{"formula": "monoclinic Hg2Sn2As3Sb", "sg": "#5", "xc": "r²SCAN", "lowest ω_opt(Γ) (< 0 if imaginary) [cm^-1]": 17.37}
{"formula": "monoclinic CsBiO2", "sg": "#15", "xc": "r2SCAN+D3(BJ)", "volume [Å^3/atom]": 23.8}
{"formula": "tetragonal Ni4Zn3Al", "sg": "#139", "xc": "LDA", "E_f [eV atom⁻¹]": -0.40}
{"formula": "monoclinic Cd2Ge2AsP2Sb", "sg": "#5", "case": "using the Cd2Sn2AsP2Sb cell parameters", "xc": "PET-OMat-S (machine-learned potential)", "remark": "without LO-TO splitting", "highest Γ-point phonon frequency [cm^-1]": 262}
{"formula": "ScMnFeCo3", "sg": "R3m", "xc": "r2SCAN+rVV10", "net magnetization [μB/atom]": 1.79}
{"formula": "tetragonal MgSc2Zn", "sg": "#99", "xc": "GGA-PBEsol", "⟨ρλ⟩ (orientational average) [10⁻¹⁶ Ω m²]": 11.38, "ab-plane ρ × λ [10⁻¹⁶ Ω m²]": 9.174, "ρλ along the c-axis [10⁻¹⁶ Ω m²]": 21.89, "Poisson's ratio from the Hill-averaged bulk and shear moduli": 0.237, "longitudinal sound velocity vl (polycrystalline) [km/s]": 5.435, "isotropic aggregate VS [km/s]": 3.189}
{"formula": "trigonal TiGe3C4", "sg": "#156", "xc": "r²SCAN", "volume [Å^3/atom]": 12.3}
{"formula": "tetragonal Mg5S4Te", "sg": "#119", "case": "(001) plane strained biaxially by +2.25%", "xc": "HSE", "remark": "without LO-TO splitting", "highest Γ-point phonon frequency [cm^-1]": 374}
{"formula": "YZrB4", "sg": "P6/mmm", "xc": "LDA (VWN)", "density of states within about 0.2 eV of the Fermi energy [states/eV per atom]": 0.243}
{"formula": "Ni2Cu2Al", "sg": "I4/mmm", "xc": "LDA", "remark": "doubtful: it includes the strain energy of another functional's geometry", "E_f [eV atom⁻¹]": -0.29}
{"formula": "monoclinic MgCd4Te3S2", "sg": "#8", "xc": "PET-OMat-S (machine-learned potential)", "isotropic aggregate VS [km/s]": 1.721, "Debye temperature derived from elastic moduli [K]": 182.2}
{"formula": "hexagonal Rb2AgAuTe2", "sg": "#187", "xc": "HSE", "volume [Å^3/atom]": 34.7}
{"formula": "rhombohedral HgZn3SeTe3", "sg": "#160", "case": "at a pressure of 2 GPa", "xc": "PET-MAD-S 1.6 (machine-learned potential)", "lowest ω_opt(Γ) (< 0 if imaginary) [cm^-1]": 20.95}
{"formula": "tetragonal Mn2FeAl", "sg": "#123", "xc": "GGA-PBEsol", "B0 [GPa]": 189}
{"formula": "hexagonal LuIr", "sg": "#194", "xc": "HISS", "remark": "doubtful: it relaxed to a cell whose proportions differ from the given one's by over 8%", "theoretical electronic band gap [eV]": 0.00}
{"formula": "cinnabar-type CdTe", "sg": "#152", "case": "uniaxial strain ε = +0.5% along [1-100]", "xc": "Stillinger-Weber (force field)", "remark": "without LO-TO splitting", "highest Γ-point phonon frequency [cm^-1]": 142, "expt.": "unstrained CdTe (F-43m): highest zone-centre phonon = 141 cm⁻¹ (Raman scattering)"}
{"formula": "tetragonal Cd4Co", "sg": "#87", "xc": "r²SCAN", "volume [Å^3/atom]": 18.8}
{"formula": "rhombohedral AgAlSe2", "sg": "#166", "xc": "HSE03", "theoretical smallest direct gap [eV]": 2.057, "expt.": "AgAlSe2 (I-42d): band gap = 2.55 eV"}
{"formula": "monoclinic Ta2Nb2Pt", "sg": "#8", "case": "ε = +3.6% along [010], all other strain components zero", "xc": "SevenNet-l3i5 (machine-learned potential)", "remark": "without LO-TO splitting", "highest Γ-point phonon frequency [cm^-1]": 166}
{"formula": "tetragonal Ta3TiRh4", "sg": "#139", "xc": "PET-OMat-S (machine-learned potential)", "E_f [eV atom⁻¹]": -0.52}
{"formula": "cubic Na3LuO3", "sg": "#221", "xc": "OFR2", "E_f [eV atom⁻¹]": -2.15}
{"formula": "tetragonal Al2SiTe", "sg": "#122", "xc": "TM", "E_f [eV atom⁻¹]": -0.04}
{"formula": "tetragonal InGa6As7", "sg": "#119", "xc": "GGA-PBEsol", "lowest ω_opt(Γ) (< 0 if imaginary) [cm^-1]": 41.51, "Tr(κL)/3 at 300 K [W/(m·K)]": 18.64, "κL perpendicular to c at 300 K [W/(m·K)]": 21.86, "lattice thermal conductivity (κxx + κyy + κzz)/3 at 300 K with one isotope per element [W/(m·K)]": 18.84}
{"formula": "tetragonal Rb4OBr2", "sg": "#139", "xc": "r²SCAN", "theoretical electronic band gap [eV]": 0.92}
{"formula": "BaGa2S2Te2", "sg": "Cccm", "xc": "GGA-PBEsol", "directional harmonic mean hole mass ⟨1/mh*⟩⁻¹ [m₀]": 0.594, "GH [GPa]": 15.81, "Young's modulus E in the Hill approximation [GPa]": 40.12, "max. Γ phonon freq. (computed cell) [cm^-1]": 345.3, "Poisson's ratio from the Hill-averaged bulk and shear moduli": 0.269, "longitudinal sound velocity vl (polycrystalline) [km/s]": 3.269}
{"formula": "cubic PtAg3", "sg": "#221", "xc": "HSE12s", "theoretical electronic band gap [eV]": 0.00}
{"formula": "tetragonal Rb2Mg2PAs", "sg": "#99", "xc": "GGA-PBEsol", "volume [Å^3/atom]": 27.1}
{"formula": "Cr3VCN", "sg": "Imm2", "xc": "MACE-MPA-0 (machine-learned potential)", "lowest ω_opt(Γ) (< 0 if imaginary) [cm^-1]": 129.9}
{"formula": "cubic Sr2AuAs", "sg": "#225", "xc": "HSE", "lowest ω_opt(Γ) (< 0 if imaginary) [cm^-1]": 62.82}
{"formula": "Re4S4TeSe3", "sg": "R3m", "xc": "HSE", "E_f [eV atom⁻¹]": -0.54}
{"formula": "tetragonal Y6Cd2AlIn3", "sg": "#107", "xc": "HISS", "theoretical electronic band gap [eV]": 0.00}
{"formula": "AgCu2PSe4", "sg": "I-42m", "xc": "HISS+SOC", "theoretical smallest direct gap [eV]": 1.678}